First-principles data

Y6AlGaSe4 (C2/m), +0.5% biaxial strain in the (001) plane; DFT (PBEsol); softest optical mode frequency at q = 0 (negative if unstable) 81.26 cm-1
Hg2CdS2Se (#160); PET-OMAD-S (machine-learned potential) (remark: without LO-TO splitting); top zone-centre optical mode 279 cm-1
Ca5Te3SSe (#8); DFT (PBEsol); cell volume per atom 28.1 Å3/atom
Y4Co4Si3Ge (I4mm); DFT (PBEsol); ΔE_f -0.79 eV per atom
MoKCs2BrF5 (#107), -3% biaxial strain in the (001) plane; DFT-LDA; maximum atom-resolved spin moment 2.514 μ_B
Ga2In2NAs3 (#8); DFT (PBEsol) (remark: without LO-TO splitting); top zone-centre optical mode 553 cm-1
K2SCl6 (#12); r²SCAN+rVV10; calculated bandgap energy 2.17 eV
gallium aluminum nitride (GaAl5N6) (#156), -3% uniaxial strain along [0001]; DFT (PBEsol); elastic strain energy 12.42 meV per atom; uniaxial stress (tension positive) -12.29 GPa
molybdenum niobium nitride (MoNb2N3) (#8); RPA@r²SCAN; ΔE_f -0.93 eV per atom
Zr2VAl3 (R-3m); MS2; magnetization M 0.24 μB per atom
Au3Ag2 intermetallic (#139); DFT (PBEsol) (remark: doubtful); electronic density of states near the Fermi level (within about 0.2 eV) 0.235 states/eV per atom
magnesium cadmium mercury oxide (MgCd3HgO5) (#1); MACE-MPA-0 (machine-learned potential); bulk modulus 94 GPa
AgAu3In8 intermetallic (#221); PET-OMAD-S (machine-learned potential); cell volume per atom 23.3 Å3/atom
Si4GeSn3 (#160), +2% biaxial strain in the (0001) plane, other dimensions held; HSE06 hybrid DFT (remark: doubtful); elastic strain energy 8.979 meV per atom
magnesium cadmium zinc telluride (Mg2CdZnTe4) (#115), +2% biaxial strain in the (110) plane; DFT (PBEsol) (remark: without LO-TO splitting); top zone-centre optical mode 286 cm-1
HfPd6Zn (P4/mmm), -0.75% biaxial strain in the (001) plane; r²SCAN+D3(BJ)-ATM; cell volume per atom 15.0 Å3/atom
8H-ZnS (P63mc), -2.4% biaxial strain in the (10-10) plane; HSE06 hybrid DFT; c 24.47 angstrom; volumetric mass density 4.170 g/cc; avg. NN distance r_NN 2.320 angstrom; shortest bond length from S to its first coordination sphere 2.319 angstrom; maximum first-shell bond length around sulfur 2.341 angstrom; lattice strain perpendicular to the (10-10) planes 2.012 %; vs lab value: unstrained ZnS (8H, P63mc): a = 3.82, c = 24.96 Å; unstrained ZnS (phase not stated): density = 4.09 g/cm³ (298 K, CVD)
chromium disilicide (CrSi2) (#70), +1% biaxial strain in the (001) plane; rev-vdW-DF2 (remark: without LO-TO splitting); top zone-centre optical mode 491 cm-1; vs lab value: unstrained CrSi2 (P6422): highest zone-centre phonon = 456 cm⁻¹ (single crystal, 295 K, circularly polarised Raman)
InGaBAs3 (Imm2); r2SCAN meta-GGA (remark: doubtful: the gap is so narrow that the bands may be inverted); m_e* 0.06 m₀
cadmium mercury bismuth arsenide (CdHgBi2As2) (#6); r2SCAN meta-GGA; cell volume per atom 28.1 Å3/atom
CsCl-type ZnZr; HSE06 hybrid DFT (remark: doubtful); calculated min. direct gap 0.628 eV
RbK2ScCl6 (R-3), +0.5% uniaxial strain along [11-20]; vdW-DF3-opt1; calculated min. direct gap 4.179 eV
ScRbF2BrCl (#139); HSE06 hybrid DFT; harmonic mean of the directional hole effective masses 1.585 m₀; Voigt–Reuss–Hill shear modulus 20.68 GPa; aggregate Young's modulus Y (VRH) 53.12 GPa; highest zone-center phonon frequency of the computed cell 555.2 cm-1; energy relative to the composition-weighted average of RbScF2Cl2 and RbScF2Br2 in their P4/mmm forms 4.652 meV per atom; Poisson's ratio from the Hill-averaged bulk and shear moduli 0.284
YbIn2Sb2 (P-3m1), on the lattice of YbCd2Sb2; MACE-MPA-0 (machine-learned potential) (remark: without LO-TO splitting); top zone-centre optical mode 123 cm-1